DFT (PBE) gives hexagonal Ru₃Cu [#187] a volume of 14 Å³/atom.
PET-OMat-S (machine-learned potential) gives tetragonal ZrCuSiAs [#129] a volume of 16 Å³/atom.
DFT (r2SCAN) gives AgAu [P4/mmm] a volume of 17 Å³/atom.
DFT (PBE) predicts that Pt2Co2Ga3Al3 [Pm] has a volume of 15 Å³/atom.
MACE-MPA-0 (machine-learned potential) predicts that NiCuAl [P3m1] has a volume of 12 Å³/atom.
SevenNet-0 (machine-learned potential) gives rhombohedral SnGe₃ [#160] a volume of 27 Å³/atom.
DFT (PBEsol) predicts that TiVO4 [I-4m2] has a volume of 11 Å³/atom.
revPBE gives orthorhombic SnSi₃ [#51] a volume of 24 Å³/atom.
PET-OMat-S (machine-learned potential) gives EuSrAsI [R3m] a volume of 35 Å³/atom.
DFT (PBE) gives Lu2Si4TaNbO16 [P-4m2] a volume of 11 Å³/atom.
DFT (PBEsol) gives orthorhombic Na₄PdAu₃Pb₄ [#21] a volume of 23 Å³/atom.
PET-OMat-S (machine-learned potential) gives orthorhombic TbAl₄ [#74] a volume of 19 Å³/atom.
SevenNet-l3i5 (machine-learned potential) gives trigonal MgZn₂S₃ [#156] a volume of 21 Å³/atom.
Experimentally, BaSn (Cmcm) has a volume of 38.53 Å³/atom (diffraction). DFT (PBE) gives orthorhombic BaSn [#63] a volume of 40 Å³/atom.
PET-OMat-S (machine-learned potential) predicts that Hf3CrN4 [P4/mmm] has a volume of 11 Å³/atom.
PET-OMat-S (machine-learned potential) gives rhombohedral MnFe₃ [#166] a volume of 11 Å³/atom.
PET-OMat-S (machine-learned potential) gives orthorhombic PdNiSi₂ [#26] a volume of 14 Å³/atom.
DFT (LDA) gives ZnSnN2 [P-6m2] a volume of 13 Å³/atom.
DFT (PBE) gives tetragonal NbSe₄ [#124] a volume of 23 Å³/atom.
In experiments on As2Se3 (C2/m), the volume is 23.13 Å³/atom (diffraction). PET-MAD-S 1.6+D3(BJ) (machine-learned potential) predicts that monoclinic arsenic triselenide (As₂Se₃) [#12] has a volume of 24 Å³/atom.
Experiment gives GeO2 (P3221) a volume of 13.54 Å³/atom (298 K, diffraction). DFT (LDA) gives alpha-quartz germanium dioxide a volume of 13 Å³/atom.
DFT (PBEsol) gives hexagonal LiY₃S₃Te₂ [#189] a volume of 38 Å³/atom.
Experimentally, Cu (Fm-3m) has a volume of 11.60 Å³/atom (diffraction). DFT (r2SCAN) predicts that fcc copper has a volume of 11 Å³/atom.
PET-OMat-S (machine-learned potential) gives orthorhombic ScCoRh [#74] a volume of 15 Å³/atom.